First-principles data

RbLi2CuS2 [I4/mmm, no. 139]; r2SCAN+rVV10; E_form: -1.1 eV per atom
RbScO2 [P63/mmc, no. 194], no spin; r²SCAN; E_form: -2.9 eV per atom
Ba2CoO3 [C2/m, no. 12]; r2SCAN+U; highest magnetic moment on any atom: 2.38 μ_B; magnetic polarization J: 0.00 T; magnetic energy difference ΔE = E_other − EFM (lowest-energy other order): -31 meV per magnetic atom
NiZnSi [F-43m, no. 216]; r²SCAN; shear modulus of elasticity: 39 GPa; elastic modulus (E): 107 GPa
LiCdF3 [Pnma]; r²SCAN; E_form: -2.7 eV per atom
ScZrP2 [R-3m]; r²SCAN; crystal density: 4.43 g cm⁻³; atomisation energy per atom: 5.75 eV per atom; DOS at the Fermi level: 0.384 per eV per atom
LiVMoCl6 [P312]; r2SCAN+U+rVV10; highest magnetic moment on any atom: 2.49 μ_B; magnetic polarization J: 0.34 T
9R-barium ruthenium trioxide [R-3m, no. 166]; r²SCAN; highest magnetic moment on any atom: 0.98 μ_B; magnetic polarization J: 0.00 T; vs lab value: BaRuO3 (3C cubic perovskite, Pm-3m): saturation moment per atom 0.16 μB
ZnBe2O3 [Cmc21]; the Bethe-Salpeter equation (on r2SCAN's bands); BSE-calculated electron–hole binding energy of the lowest-lying spin-singlet exciton: 0.466 eV; energy of the first bright exciton relative to the lowest singlet exciton: 0.000 meV; total oscillator strength of the lowest bright exciton: 0.98 per nm³; first bright exciton's oscillator strength in its most strongly absorbed polarisation: 2.9 per nm³; E(S1) − E(T1): 127.0 meV
Rb2KFeF5 [P4/nmm]; r2SCAN+U; E_form: -2.8 eV per atom
Ba3Gd4O9 [R32, no. 155]; r²SCAN; E_form: -3.4 eV per atom
MnCuGa4 [P42/mmc, no. 131]; r²SCAN; highest magnetic moment on any atom: 2.51 μ_B; magnetic polarization J: 0.00 T; absolute value of the spin polarization at EF: 0.0 %; magnetic energy difference ΔE = E_other − EFM (lowest-energy other order): -86 meV per magnetic atom
K2GdReH6 [Fm-3m, no. 225]; r²SCAN; shear modulus of elasticity: 37 GPa; elastic modulus (E): 92 GPa
LiCa2Ga [Amm2]; r²SCAN; net magnetic moment μ: 0.0 μ_B/atom
Li5Te2Br [Imm2, no. 44]; HSEsol; calculated smallest direct band-gap energy Eg,dir: 3.02 eV; crystal density: 3.24 g cm⁻³; energy relative to competing phases: 80 meV per atom
Ta3NiSe [P4/nmm, no. 129]; r2SCAN+rVV10; V/N: 17 A^3/atom